Calculated properties

formula	symmetry	measured	method	calculated smallest valence-to-conduction band separation at the same k-point [eV]
SrAl2O4	P21	band gap 6.5 eV	r2SCAN	5.01